- In$_2$Au (Fm$\bar{3}$m, no. 225): HSEsol rigidity modulus μ of the isotropic aggregate 25.9 GPa, Young's modulus of a randomly oriented polycrystal 69.6 GPa, isotropic Poisson's ratio 0.345, C11 104 GPa, C12 60.5 GPa, C13 60.5 GPa
- buetschliite (K$_2$CaC$_2$O$_6$): BEEF-vdW rigidity modulus μ of the isotropic aggregate 21.6 GPa, Young's modulus of a randomly oriented polycrystal 55.6 GPa, isotropic Poisson's ratio 0.287, C11 110 GPa, C12 33.4 GPa, C13 23.8 GPa
- Re2C (P63/mmc): vdW-DF-cx rigidity modulus μ of the isotropic aggregate 278 GPa, Young's modulus of a randomly oriented polycrystal 684 GPa, isotropic Poisson's ratio 0.231, C11 757 GPa, C12 238 GPa, C13 217 GPa
- B1 KCl: HSE06 rigidity modulus μ of the isotropic aggregate 9.75 GPa, Young's modulus of a randomly oriented polycrystal 24.6 GPa, isotropic Poisson's ratio 0.263, C11 39.0 GPa, C12 6.4 GPa, C13 6.4 GPa [measured: shear modulus = 9.44 GPa, Young's modulus = 25 GPa (cubic, 293 K, polycrystalline average calculated from single-crystal elastic data), Poisson's ratio = 0.28 (298 K, adiabatic, Hill average of single-crystal elastic constants, ultrasonic), C11 = 40.69 GPa (cubic, single crystal, 298 K), C12 = 6.9 GPa (295 K)]
- B3 AlP: PBE rigidity modulus μ of the isotropic aggregate 46.9 GPa, Young's modulus of a randomly oriented polycrystal 118 GPa, isotropic Poisson's ratio 0.261, C11 125 GPa, C12 61.1 GPa, C13 61.1 GPa
- rhodochrosite (MnCO3): PBE+D3 (remark: D3 may have made this false) rigidity modulus μ of the isotropic aggregate 44.3 GPa, Young's modulus of a randomly oriented polycrystal 116 GPa, isotropic Poisson's ratio 0.315, C11 205 GPa, C12 88.9 GPa, C13 69.9 GPa [measured: C11 = 224 GPa (Brillouin scattering), C12 = 93 GPa (Brillouin scattering), C13 = 76 GPa (Brillouin scattering)]
- CrPdO$_2$ delafossite: B3LYP rigidity modulus μ of the isotropic aggregate 78.6 GPa, Young's modulus of a randomly oriented polycrystal 206 GPa, isotropic Poisson's ratio 0.307, C11 256 GPa, C12 95.1 GPa, C13 116 GPa
- B2 CoTi: optB88-vdW rigidity modulus μ of the isotropic aggregate 63.1 GPa, Young's modulus of a randomly oriented polycrystal 169 GPa, isotropic Poisson's ratio 0.336, C11 265 GPa, C12 125 GPa, C13 125 GPa [measured: shear modulus = 54 GPa, Young's modulus = 143 GPa, C11 = 203 GPa (rectangular parallelepiped resonance), C12 = 129 GPa (rectangular parallelepiped resonance)]
- cubic ScF$_3$: optB88-vdW rigidity modulus μ of the isotropic aggregate 42.2 GPa, Young's modulus of a randomly oriented polycrystal 110 GPa, isotropic Poisson's ratio 0.305, C11 246 GPa, C12 18.2 GPa, C13 18.2 GPa
- rock-salt TiC (Fm$\bar{3}$m, no. 225): HSE06+D3 rigidity modulus μ of the isotropic aggregate 225 GPa, Young's modulus of a randomly oriented polycrystal 538 GPa, isotropic Poisson's ratio 0.197, C11 623 GPa, C12 133 GPa, C13 133 GPa [measured: shear modulus = 182 GPa (cubic, polycrystal, 293 K, isotropic average from single-crystal data), Young's modulus = 460 GPa (293 K), Poisson's ratio = 0.19 (ceramic, 298 K, hot-pressed, pulse echo overlap), C11 = 500 GPa (cubic, single crystal, 298 K), C12 = 113 GPa (cubic, single crystal, 298 K)]
- C (Fd-3m): RPBE rigidity modulus μ of the isotropic aggregate 507 GPa, Young's modulus of a randomly oriented polycrystal 1084 GPa, isotropic Poisson's ratio 0.0689, C11 1027 GPa, C12 115 GPa, C13 115 GPa [measured: shear modulus = 536 GPa (diamond, isotropic-solid value), Young's modulus = 1000 GPa (diamond, 298 K), Poisson's ratio = 0.07 (diamond, indenter), C11 = 1040 GPa (diamond), C12 = 125 GPa (diamond, single crystal, 298 K, adiabatic)]
- kosmochlor (CrNaSi$_2$O$_6$): r2SCAN rigidity modulus μ of the isotropic aggregate 80.3 GPa, Young's modulus of a randomly oriented polycrystal 201 GPa, isotropic Poisson's ratio 0.249, C11 232 GPa, C12 93.6 GPa, C13 60.2 GPa
- SnTi$_2$C MAX phase: r²SCAN+D4 rigidity modulus μ of the isotropic aggregate 103 GPa, Young's modulus of a randomly oriented polycrystal 251 GPa, isotropic Poisson's ratio 0.220, C11 286 GPa, C12 87.9 GPa, C13 77.9 GPa [measured: shear modulus = 83.9 GPa, Young's modulus = 207.4 GPa, Poisson's ratio = 0.24]
- delafossite PdCoO$_2$: r²SCAN+D4 rigidity modulus μ of the isotropic aggregate 97.2 GPa, Young's modulus of a randomly oriented polycrystal 256 GPa, isotropic Poisson's ratio 0.317, C11 357 GPa, C12 134 GPa, C13 142 GPa
- smithsonite (ZnCO$_3$): r²SCANh rigidity modulus μ of the isotropic aggregate 60.0 GPa, Young's modulus of a randomly oriented polycrystal 157 GPa, isotropic Poisson's ratio 0.311, C11 274 GPa, C12 120 GPa, C13 85.2 GPa
- hcp Cd: r²SCAN+D4 rigidity modulus μ of the isotropic aggregate 25.1 GPa, Young's modulus of a randomly oriented polycrystal 64.8 GPa, isotropic Poisson's ratio 0.291, C11 134 GPa, C12 49.7 GPa, C13 35.3 GPa [measured: shear modulus = 24.132 GPa (cast), Young's modulus = 62.27 GPa (hexagonal), Poisson's ratio = 0.3 (hexagonal, polycrystal), C11 = 121.2 GPa (single crystal), C12 = 39.5 GPa (hcp, single crystal, 300 K, adiabatic), C13 = 40.6 GPa (single crystal, 298 K)]
- C15 V$_2$Hf: LAK rigidity modulus μ of the isotropic aggregate 52.1 GPa, Young's modulus of a randomly oriented polycrystal 137 GPa, isotropic Poisson's ratio 0.316, C11 194 GPa, C12 61.8 GPa, C13 106 GPa [measured: Poisson's ratio = 0.37 (300 K, ultrasonic), C11 = 128 GPa (Laves C15, 200 K), C12 = 102 GPa (Laves C15, 200 K)]
- rutile FeF$_2$: B3LYP rigidity modulus μ of the isotropic aggregate 35.0 GPa, Young's modulus of a randomly oriented polycrystal 94.1 GPa, isotropic Poisson's ratio 0.344, C11 121 GPa, C12 89.8 GPa, C13 81.2 GPa [measured: C11 = 121.1 GPa (298 K), C12 = 92.75 GPa (298 K), C13 = 93.04 GPa (1.5 K)]
- blythite (Mn$_5$Si$_3$O$_{12}$): r²SCANh rigidity modulus μ of the isotropic aggregate 60.2 GPa, Young's modulus of a randomly oriented polycrystal 160 GPa, isotropic Poisson's ratio 0.331
- dhcp La (P6$_3$/mmc, no. 194): MS2 rigidity modulus μ of the isotropic aggregate 15.9 GPa, Young's modulus of a randomly oriented polycrystal 39.2 GPa, isotropic Poisson's ratio 0.230, C11 47.4 GPa, C12 17.2 GPa, C13 9.0 GPa [measured: shear modulus = 14.3 GPa (4-layer polytype, CRC handbook value), Young's modulus = 37.9 GPa, Poisson's ratio = 0.28 (dhcp, 300 K)]
- RTP (RbTiO$_5$P): AM05 rigidity modulus μ of the isotropic aggregate 50.5 GPa, Young's modulus of a randomly oriented polycrystal 125 GPa, isotropic Poisson's ratio 0.241, C11 150 GPa, C12 40.0 GPa, C13 45.3 GPa
- InTi$_2$C (P6$_3$/mmc, no. 194): rev-vdW-DF2 rigidity modulus μ of the isotropic aggregate 101 GPa, Young's modulus of a randomly oriented polycrystal 242 GPa, isotropic Poisson's ratio 0.199, C11 292 GPa, C12 69.6 GPa, C13 58.2 GPa
- half-Heusler BiPdEr: revTPSS rigidity modulus μ of the isotropic aggregate 42.7 GPa, Young's modulus of a randomly oriented polycrystal 111 GPa, isotropic Poisson's ratio 0.297, C11 145 GPa, C12 64.2 GPa, C13 64.2 GPa [measured: Young's modulus = 110 GPa (half-Heusler, polycrystal, spark plasma sintered, PEM)]
- cubic BiAgCs$_2$Cl$_6$: HSE06 rigidity modulus μ of the isotropic aggregate 8.39 GPa, Young's modulus of a randomly oriented polycrystal 22.5 GPa, isotropic Poisson's ratio 0.344, C11 36.5 GPa, C12 18.0 GPa, C13 18.0 GPa [measured: C11 = 42.8 GPa (single crystal, 293 K, Brillouin light scattering), C12 = 21.2 GPa (single crystal, 293 K, Brillouin light scattering)]
- monazite LaPO$_4$: r²SCAN+D3 rigidity modulus μ of the isotropic aggregate 55.4 GPa, Young's modulus of a randomly oriented polycrystal 144 GPa, isotropic Poisson's ratio 0.300, C11 260 GPa, C12 75.1 GPa, C13 71.5 GPa [measured: shear modulus = 58 GPa (polycrystal), Young's modulus = 133 GPa (monazite), Poisson's ratio = 0.28 (monazite)]
- A15 V$_3$Ge (Pm$\bar{3}$n, no. 223): revPBE rigidity modulus μ of the isotropic aggregate 48.5 GPa, Young's modulus of a randomly oriented polycrystal 133 GPa, isotropic Poisson's ratio 0.374, C11 242 GPa, C12 144 GPa, C13 144 GPa [measured: C11 = 297 GPa, C12 = 104.2 GPa (single crystal, 300 K, ultrasonic pulse technique)]
- gamma-CuI: HSEsol rigidity modulus μ of the isotropic aggregate 15.6 GPa, Young's modulus of a randomly oriented polycrystal 41.8 GPa, isotropic Poisson's ratio 0.341, C11 56.2 GPa, C12 37.6 GPa, C13 37.6 GPa [measured: C11 = 45.1 GPa (sphalerite), C12 = 30.7 GPa (sphalerite)]
- C14 Cr$_2$Ti (P6$_3$/mmc, no. 194): PBE rigidity modulus μ of the isotropic aggregate 72.1 GPa, Young's modulus of a randomly oriented polycrystal 193 GPa, isotropic Poisson's ratio 0.337, C11 314 GPa, C12 139 GPa, C13 145 GPa
- siderite (FeCO$_3$) (R$\bar{3}$c, no. 167): HSE06 rigidity modulus μ of the isotropic aggregate 43.3 GPa, Young's modulus of a randomly oriented polycrystal 116 GPa, isotropic Poisson's ratio 0.336, C11 215 GPa, C12 116 GPa, C13 74.7 GPa [measured: shear modulus = 51 GPa (siderite, isotropic polycrystal average), Poisson's ratio = 0.32 (siderite, isotropic polycrystalline average), C11 = 229 GPa (by Brillouin spectroscopy), C12 = 112 GPa (by Brillouin spectroscopy), C13 = 75 GPa (by Brillouin spectroscopy); FeCO3 (siderite, R-3c): Young's modulus = 125 GPa (film, 298 K, average, polycrystalline corrosion scale grown on carbon steel, Vickers micro-indentation)]
- 1T-SnS$_2$: vdW-DF3-opt2 rigidity modulus μ of the isotropic aggregate 22.5 GPa, Young's modulus of a randomly oriented polycrystal 55.8 GPa, isotropic Poisson's ratio 0.239, C11 122 GPa, C12 32.5 GPa, C13 14.7 GPa
- antifluorite Mg2Ge (Fm-3m): r2SCAN rigidity modulus μ of the isotropic aggregate 50.3 GPa, Young's modulus of a randomly oriented polycrystal 116 GPa, C11 126 GPa, C12 22.1 GPa, C13 22.1 GPa, C33 126 GPa [measured: shear modulus = 46.8 GPa (Voigt average from measured stiffnesses), C11 = 118 GPa (single crystal, 298 K, adiabatic), C12 = 23 GPa (single crystal, 298 K, adiabatic)]
- EuF$_2$ (Fm$\bar{3}$m, no. 225): PBE rigidity modulus μ of the isotropic aggregate 29.1 GPa, Young's modulus of a randomly oriented polycrystal 76.1 GPa, isotropic Poisson's ratio 0.307, C11 111 GPa, C12 43.1 GPa, C13 43.1 GPa [measured: shear modulus = 30.79 GPa (fluorite, single crystal, 300 K, Hill average of single-crystal constants, ultrasonic pulse), Poisson's ratio = 0.294 (fluorite, 300 K, Hill average, ultrasonic pulse), C11 = 121.6 GPa (fluorite, single crystal, 77 K, ultrasonic), C12 = 43.4 GPa (fluorite, single crystal, 300 K, ultrasonic)]